Calculated properties

With r²SCAN, we obtain for CaCu2SiS4 [I-42m] a high-frequency dielectric constant of 6.14, an ionic contribution to the dielectric constant of 3.73, a refractive index of 2.48, a Δn of 0.095, a reflectance R (hν < E_g) of 0.181 and an electronic part of the polarisability (α_el) of 23.6 Å³ per formula unit.

Calculations on orthorhombic perovskite TbFeO3 with HSE06 yield a high-frequency dielectric constant of 5.00, a refractive index of 2.24, a Δn of 0.049, a reflectance R (hν < E_g) of 0.146 and an electronic part of the polarisability (α_el) of 7.74 Å³ per formula unit. Experimentally, it has an electronic permittivity of 4.81 (orthorhombic perovskite, single crystal, along c, 300 K, infrared reflectivity fit).

Calculations on Li6UO6 [R-3m] with r²SCAN yield a high-frequency dielectric constant of 3.04, an ionic contribution to the dielectric constant of 3.59, a refractive index of 1.74, a Δn of 0.065, a reflectance R (hν < E_g) of 0.073 and an electronic part of the polarisability (α_el) of 14.4 Å³ per formula unit.

Calculations on trigonal Ba2H3I [P-3m1] with r²SCAN yield a high-frequency dielectric constant of 4.16, an ionic contribution to the dielectric constant of 6.58, a refractive index of 2.04, a Δn of 0.047, a reflectance R (hν < E_g) of 0.117 and an electronic part of the polarisability (α_el) of 17.5 Å³ per formula unit.

Calculations on alpha-CsHF2 [I4/mcm] with r²SCAN yield a high-frequency dielectric constant of 2.06, an ionic contribution to the dielectric constant of 4.98, a refractive index of 1.44, a Δn of 0.002, a reflectance R (hν < E_g) of 0.032 and an electronic part of the polarisability (α_el) of 4.56 Å³ per formula unit.

With HSE06, we obtain for Na2V(SO4)F3 [P-1] a high-frequency dielectric constant of 2.31, a refractive index of 1.52, a Δn of 0.070, a reflectance R (hν < E_g) of 0.042 and an electronic part of the polarisability (α_el) of 9.92 Å³ per formula unit.

With HSE06, we obtain for orthorhombic AgRhSnS4 [Imma] a high-frequency dielectric constant of 8.54, a refractive index of 2.92, a Δn of 0.123, a reflectance R (hν < E_g) of 0.240 and an electronic part of the polarisability (α_el) of 24.3 Å³ per formula unit.

With r²SCAN, we obtain for orthorhombic SrCeO3 [Pnma] a high-frequency dielectric constant of 4.76, an ionic contribution to the dielectric constant of 22.6, a refractive index of 2.18, a Δn of 0.021, a reflectance R (hν < E_g) of 0.138 and an electronic part of the polarisability (α_el) of 10.6 Å³ per formula unit.

With r2SCAN and r2SCAN+rVV10, we obtain for tetragonal Cs2Cu2TiSe4 [P42/mcm] a high-frequency dielectric constant of 5.61, an ionic contribution to the dielectric constant of 2.37, a refractive index of 2.37, a Δn of 0.296, a reflectance R (hν < E_g) of 0.165 and an electronic part of the polarisability (α_el) of 35.0 Å³ per formula unit.

With r2SCAN+U and HSE06, we obtain for tetragonal Mg2MoO4 [P4122] a high-frequency dielectric constant of 3.83, an ionic contribution to the dielectric constant of 6.30, a refractive index of 1.96, a Δn of 0.018, a reflectance R (hν < E_g) of 0.105 and an electronic part of the polarisability (α_el) of 9.14 Å³ per formula unit.

With HSE06, we obtain for tetragonal AgGaSiSe4 [I-4] a high-frequency dielectric constant of 6.58, a refractive index of 2.56, a Δn of 0.006, a reflectance R (hν < E_g) of 0.193 and an electronic part of the polarisability (α_el) of 26.3 Å³ per formula unit.

Calculations on triclinic Y3AgO6 [P-1] with HSE06 yield a high-frequency dielectric constant of 4.63, a refractive index of 2.15, a Δn of 0.418, a reflectance R (hν < E_g) of 0.134 and an electronic part of the polarisability (α_el) of 17.6 Å³ per formula unit.

With r2SCAN and r2SCAN+rVV10, we obtain for tetragonal AgAuAl2Te4 [I-4] a high-frequency dielectric constant of 8.86, an ionic contribution to the dielectric constant of 2.61, a refractive index of 2.98, a Δn of 0.049, a reflectance R (hν < E_g) of 0.247 and an electronic part of the polarisability (α_el) of 41.3 Å³ per formula unit.

Calculations on hexagonal CaAs2O6 [P63/mcm] with r²SCAN yield a high-frequency dielectric constant of 3.33, an ionic contribution to the dielectric constant of 6.09, a refractive index of 1.82, a Δn of 0.165, a reflectance R (hν < E_g) of 0.085 and an electronic part of the polarisability (α_el) of 10.8 Å³ per formula unit. Experimentally, CaAs2O6 (P-31m) has a refractive index of 1.635 (at 589 nm, greatest principal value).

With r2SCAN+U and PBEsol+U, we obtain for monoclinic FeCr2S4 [C2/m] a high-frequency dielectric constant of 11.4, an ionic contribution to the dielectric constant of 4.70, a refractive index of 3.38, a Δn of 0.296, a reflectance R (hν < E_g) of 0.295 and an electronic part of the polarisability (α_el) of 22.7 Å³ per formula unit. As measured, FeCr2S4 (cubic spinel, Fd-3m) has an electronic permittivity of 11.5 (single crystal, fit to infrared reflectivity).

With HSE06, we obtain for orthorhombic C12H12DyNaO12 [C2221] a high-frequency dielectric constant of 2.53, a refractive index of 1.59, a Δn of 0.180, a reflectance R (hν < E_g) of 0.052 and an electronic part of the polarisability (α_el) of 30.6 Å³ per formula unit.

Calculations on rhombohedral Zn2Fe3RhO8 [R-3m] with HSE06 yield a high-frequency dielectric constant of 5.01, a refractive index of 2.24, a Δn of 0.105, a reflectance R (hν < E_g) of 0.146 and an electronic part of the polarisability (α_el) of 20.7 Å³ per formula unit.

Calculations on triclinic Li8Ta2O9 [P-1] with r²SCAN yield a high-frequency dielectric constant of 3.46, an ionic contribution to the dielectric constant of 13.1, a refractive index of 1.86, a Δn of 0.046, a reflectance R (hν < E_g) of 0.090 and an electronic part of the polarisability (α_el) of 19.3 Å³ per formula unit.

With r²SCAN, we obtain for monoclinic Sr2Pd3O8 [C2/m] a high-frequency dielectric constant of 6.11, an ionic contribution to the dielectric constant of 4.49, a refractive index of 2.47, a Δn of 0.624, a reflectance R (hν < E_g) of 0.180 and an electronic part of the polarisability (α_el) of 27.0 Å³ per formula unit.

Calculations on rhombohedral BaNi2(AsO4)2 [R-3] with r2SCAN+U and HSE06 yield a high-frequency dielectric constant of 3.33, an ionic contribution to the dielectric constant of 6.68, a refractive index of 1.83, a Δn of 0.056, a reflectance R (hν < E_g) of 0.085 and an electronic part of the polarisability (α_el) of 17.6 Å³ per formula unit.

Calculations on SrCaTi2O6 [Pmc21] with r²SCAN yield a high-frequency dielectric constant of 5.44, a refractive index of 2.33, a Δn of 0.042, a reflectance R (hν < E_g) of 0.160, an electronic part of the polarisability (α_el) of 16.5 Å³ per formula unit and a highest LO frequency of the IR-active modes of 806 cm^-1.

With r2SCAN+U and HSE06, we obtain for monoclinic MnSc2CrO6 [P21/c] a high-frequency dielectric constant of 4.89, an ionic contribution to the dielectric constant of 12.3, a refractive index of 2.21, a Δn of 0.165, a reflectance R (hν < E_g) of 0.142 and an electronic part of the polarisability (α_el) of 13.9 Å³ per formula unit.

Calculations on triclinic K4UO5 [P-1] with r²SCAN (remark: has imaginary modes) yield a high-frequency dielectric constant of 3.03, a refractive index of 1.74, a Δn of 0.090, a reflectance R (hν < E_g) of 0.073, an electronic part of the polarisability (α_el) of 17.3 Å³ per formula unit and a highest LO frequency of the IR-active modes of 664 cm^-1.

Calculations on LiMnF4·H2O [Pnma] with HSE06 yield a high-frequency dielectric constant of 2.30, a refractive index of 1.52, a Δn of 0.036, a reflectance R (hν < E_g) of 0.042 and an electronic part of the polarisability (α_el) of 6.37 Å³ per formula unit.

Calculations on HoVO4 [I41/amd] with r²SCAN yield a high-frequency dielectric constant of 4.00, an ionic contribution to the dielectric constant of 7.05, a refractive index of 2.00, a Δn of 0.190, a reflectance R (hν < E_g) of 0.111 and an electronic part of the polarisability (α_el) of 9.38 Å³ per formula unit.

Calculations on triclinic MnGa2Te3S [P1] with HSE06 yield a high-frequency dielectric constant of 7.40, a refractive index of 2.72, a Δn of 0.091, a reflectance R (hν < E_g) of 0.214 and an electronic part of the polarisability (α_el) of 32.6 Å³ per formula unit.

With HSE06, we obtain for MgCr2Te4 [Fd-3m] a high-frequency dielectric constant of 10.2, a refractive index of 3.19, a Δn of 0.000, a reflectance R (hν < E_g) of 0.273 and an electronic part of the polarisability (α_el) of 34.8 Å³ per formula unit.

With r²SCAN, we obtain for orthorhombic NbO2F [Ima2] a high-frequency dielectric constant of 4.23, an ionic contribution to the dielectric constant of 44.6, a refractive index of 2.06, a Δn of 0.331, a reflectance R (hν < E_g) of 0.119 and an electronic part of the polarisability (α_el) of 7.41 Å³ per formula unit.

Calculations on orthorhombic CoFeF5 [Immm] with r2SCAN+U and HSE06 yield a high-frequency dielectric constant of 2.47, an ionic contribution to the dielectric constant of 8.90, a refractive index of 1.57, a Δn of 0.054, a reflectance R (hν < E_g) of 0.049 and an electronic part of the polarisability (α_el) of 7.16 Å³ per formula unit.

Calculations on Co2V2O7 [C2/m] with r2SCAN+U and HSE06 yield a high-frequency dielectric constant of 4.95, an ionic contribution to the dielectric constant of 52.1, a refractive index of 2.22, a Δn of 0.065, a reflectance R (hν < E_g) of 0.144 and an electronic part of the polarisability (α_el) of 17.9 Å³ per formula unit.

With r²SCAN, we obtain for monoclinic LaBi5O9 [Cm] (remark: has imaginary modes) a high-frequency dielectric constant of 5.66, a refractive index of 2.38, a Δn of 0.094, a reflectance R (hν < E_g) of 0.167, an electronic part of the polarisability (α_el) of 37.2 Å³ per formula unit and a highest LO frequency of the IR-active modes of 643 cm^-1.

With r2SCAN and r2SCAN+rVV10, we obtain for tetragonal Ag2MgSiSe4 [I-42m] a high-frequency dielectric constant of 6.26, an ionic contribution to the dielectric constant of 2.26, a refractive index of 2.50, a Δn of 0.141, a reflectance R (hν < E_g) of 0.184 and an electronic part of the polarisability (α_el) of 30.2 Å³ per formula unit.